Calculations on PtPdCo2Si4 (Pm) with MACE-MPA-0 (machine-learned potential) yield a ΔH_f of -0.6 eV atom⁻¹.
Experimentally, Si (Ia-3) at ambient pressure has a volume of 18.26 Å³/atom (diffraction). With EDIP (force field), we obtain for elemental silicon-III (under 3 GPa) a mean atomic volume of 18 A^3/atom.